{"compound": "4H-SnS2", "system": "biaxially strained by +1% in the (0001) plane", "method": "r2SCAN+D3(BJ)", "unit cell dimension a [angstrom]": 3.695, "c-axis length [angstrom]": 11.80, "mass density [g cm⁻³]": 4.353, "mean nearest-neighbour distance [angstrom]": 2.579, "shortest S–neighbor distance in the first coordination shell [angstrom]": 2.578, "first-shell S bond distance (max.) [angstrom]": 2.579, "experiment": "unstrained SnS2 (4-layer polytype, P63mc): a = 3.647, c = 11.811 Å; unstrained SnS2 (hexagonal, P-3m1): density = 4.5 g/cm³"}
{"compound": "orthorhombic BN", "space_group": "#42", "system": "biaxially strained by +1% in the (010) plane", "method": "r2SCAN+rVV10", "unit cell dimension a [angstrom]": 2.529, "unit-cell edge length b [angstrom]": 6.540, "c-axis length [angstrom]": 4.373, "mass density [g cm⁻³]": 2.279, "mean nearest-neighbour distance [angstrom]": 1.459, "shortest B–neighbor distance in the first coordination shell [angstrom]": 1.459, "experiment": "unstrained BN (cubic, F-43m): density = 3.48 g/cm³ (theoretical full density)"}
{"compound": "rhombohedral LaBr2", "space_group": "#160", "system": "biaxially strained by -1.2% in the (0001) plane", "method": "r2SCAN+D3(BJ)", "unit cell dimension a [angstrom]": 4.060, "c-axis length [angstrom]": 20.95, "mass density [g cm⁻³]": 4.975, "mean nearest-neighbour distance [angstrom]": 3.037, "shortest Br–neighbor distance in the first coordination shell [angstrom]": 3.037, "first-shell Br bond distance (max.) [angstrom]": 3.037}
{"compound": "SrCuSF", "space_group": "P4/nmm", "method": "r²SCAN", "unit cell dimension a [angstrom]": 3.938, "c-axis length [angstrom]": 8.669, "mass density [g cm⁻³]": 4.995, "mean nearest-neighbour distance [angstrom]": 2.434, "experiment": "a = 3.957, c = 8.66 Å (diffraction)"}
{"compound": "tetragonal Au2In", "space_group": "#139", "method": "GGA-PBEsol", "unit cell dimension a [angstrom]": 3.645, "c-axis length [angstrom]": 8.472, "mass density [g cm⁻³]": 15.01, "mean nearest-neighbour distance [angstrom]": 2.817}
{"compound": "tetragonal TiMoCu", "space_group": "#129", "method": "r²SCAN", "unit cell dimension a [angstrom]": 3.136, "c-axis length [angstrom]": 8.834, "mass density [g cm⁻³]": 7.928, "mean nearest-neighbour distance [angstrom]": 2.624}
{"compound": "wurtzite InP", "space_group": "#186", "method": "r²SCAN", "unit cell dimension a [angstrom]": 4.168, "c-axis length [angstrom]": 6.843, "mass density [g cm⁻³]": 4.704, "mean nearest-neighbour distance [angstrom]": 2.555, "shortest In–neighbor distance in the first coordination shell [angstrom]": 2.555, "first-shell In bond distance (max.) [angstrom]": 2.563, "experiment": "InP (P63mc): a = 4.142, c = 6.801 Å (nanostructure, X-ray diffraction); InP (cubic, F-43m): density = 4.81 g/cm³ (300 K)"}
{"compound": "orthorhombic Hf2AlSiGe", "space_group": "#44", "method": "r²SCAN", "unit cell dimension a [angstrom]": 3.836, "unit-cell edge length b [angstrom]": 7.775, "c-axis length [angstrom]": 5.735, "mass density [g cm⁻³]": 9.409, "mean nearest-neighbour distance [angstrom]": 2.586}
{"compound": "tetragonal WMoSi4", "space_group": "#123", "method": "r²SCAN", "unit cell dimension a [angstrom]": 3.206, "c-axis length [angstrom]": 7.811, "mass density [g cm⁻³]": 8.108, "mean nearest-neighbour distance [angstrom]": 2.588}
{"compound": "L21 ScNi2In", "method": "r²SCAN", "unit cell dimension a [angstrom]": 6.221, "mass density [g cm⁻³]": 7.645, "mean nearest-neighbour distance [angstrom]": 2.694}
{"compound": "hexagonal RbICl2", "space_group": "#194", "method": "r²SCAN", "unit cell dimension a [angstrom]": 5.322, "c-axis length [angstrom]": 15.35, "mass density [g cm⁻³]": 2.499, "mean nearest-neighbour distance [angstrom]": 2.760}
{"compound": "Ba2LaRuO6", "space_group": "R-3", "method": "HSE", "remark": "not the ground state", "unit cell dimension a [angstrom]": 6.061, "c-axis length [angstrom]": 14.64, "mass density [g cm⁻³]": 6.532, "mean nearest-neighbour distance [angstrom]": 2.153, "average bond length from Ba to its 9 closest atoms [angstrom]": 2.936}
{"compound": "Cd4Hg2S3TeSe2", "space_group": "Cm", "method": "r²SCAN", "unit cell dimension a [angstrom]": 22.34, "unit-cell edge length b [angstrom]": 4.314, "c-axis length [angstrom]": 7.036, "mass density [g cm⁻³]": 6.039, "mean nearest-neighbour distance [angstrom]": 2.588, "∠(a, c) of the conventional cell [degrees]": 90.09}
{"compound": "tetragonal Na2LiH2At", "space_group": "#139", "method": "r²SCAN", "unit cell dimension a [angstrom]": 4.511, "c-axis length [angstrom]": 11.00, "mass density [g cm⁻³]": 3.930, "mean nearest-neighbour distance [angstrom]": 2.294, "average bond length from Na to its 2 closest atoms [angstrom]": 2.402, "average bond length from Li to its 2 closest atoms [angstrom]": 1.924}
{"compound": "HfZrS3Se", "space_group": "Pm", "method": "HSE06+D3", "unit cell dimension a [angstrom]": 6.115, "unit-cell edge length b [angstrom]": 3.669, "c-axis length [angstrom]": 6.348, "mass density [g cm⁻³]": 5.187, "mean nearest-neighbour distance [angstrom]": 2.556, "average bond length from Hf to its 6 closest atoms [angstrom]": 2.574}
{"compound": "tetragonal CeSnO4", "space_group": "#123", "system": "biaxially strained by -3% in the (001) plane", "method": "HSE", "unit cell dimension a [angstrom]": 3.593, "c-axis length [angstrom]": 5.336, "mass density [g cm⁻³]": 7.783, "mean nearest-neighbour distance [angstrom]": 2.205, "shortest Ce–neighbor distance in the first coordination shell [angstrom]": 2.290, "first-shell Ce bond distance (max.) [angstrom]": 2.290}
{"compound": "Ba2HfZrO6", "space_group": "Fm-3m", "system": "at 5 GPa", "method": "HSE", "unit cell dimension a [angstrom]": 8.274, "mass density [g cm⁻³]": 7.508, "mean nearest-neighbour distance [angstrom]": 2.234, "shortest Zr–neighbor distance in the first coordination shell [angstrom]": 2.078, "first-shell Zr bond distance (max.) [angstrom]": 2.078, "volume change [%]": -2.697}
{"compound": "cristobalite-type BPO4", "space_group": "I-4", "system": "at 4 GPa", "method": "r²SCAN", "unit cell dimension a [angstrom]": 4.228, "c-axis length [angstrom]": 6.644, "mass density [g cm⁻³]": 2.957, "mean nearest-neighbour distance [angstrom]": 1.469, "shortest O–neighbor distance in the first coordination shell [angstrom]": 1.458, "first-shell O bond distance (max.) [angstrom]": 1.524, "experiment": "BPO4 (high-cristobalite type, I-4) at ambient pressure: a = 4.332, c = 6.64 Å (X-ray diffraction), density = 2.76 g/cm³ (flotation)"}
{"compound": "hexagonal Zr4InC2Se", "space_group": "#187", "method": "r²SCAN", "unit cell dimension a [angstrom]": 3.421, "c-axis length [angstrom]": 13.79, "mass density [g cm⁻³]": 6.921, "mean nearest-neighbour distance [angstrom]": 2.486}
{"compound": "rhombohedral In7As6Sb", "space_group": "#160", "method": "r²SCAN", "unit cell dimension a [angstrom]": 4.366, "c-axis length [angstrom]": 74.88, "mass density [g cm⁻³]": 5.540, "mean nearest-neighbour distance [angstrom]": 2.655}
{"compound": "orthorhombic Ir3WO8", "space_group": "#71", "method": "r²SCAN", "unit cell dimension a [angstrom]": 6.296, "c-axis length [angstrom]": 6.474, "mass density [g cm⁻³]": 11.32, "mean nearest-neighbour distance [angstrom]": 1.961}
{"compound": "Al3BN2P2", "space_group": "P-4m2", "system": "at 12 GPa", "method": "r²SCAN", "unit cell dimension a [angstrom]": 3.251, "c-axis length [angstrom]": 9.092, "mass density [g cm⁻³]": 3.140, "mean nearest-neighbour distance [angstrom]": 1.911, "shortest N–neighbor distance in the first coordination shell [angstrom]": 1.885, "first-shell N bond distance (max.) [angstrom]": 1.900}
{"compound": "FeCo2Sb", "space_group": "I4/mmm", "method": "GGA-PBEsol", "unit cell dimension a [angstrom]": 3.892, "c-axis length [angstrom]": 6.674, "mass density [g cm⁻³]": 9.705, "mean nearest-neighbour distance [angstrom]": 2.563, "shortest Fe–neighbor distance in the first coordination shell [angstrom]": 2.563, "first-shell Fe bond distance (max.) [angstrom]": 2.752}
{"compound": "monoclinic CaGaAlSe2S2", "space_group": "#4", "system": "biaxially strained by +0.8% in the (010) plane", "method": "r²SCAN", "unit cell dimension a [angstrom]": 7.026, "unit-cell edge length b [angstrom]": 7.619, "c-axis length [angstrom]": 7.032, "mass density [g cm⁻³]": 3.431, "mean nearest-neighbour distance [angstrom]": 2.384, "first-shell Ga bond distance (max.) [angstrom]": 2.437}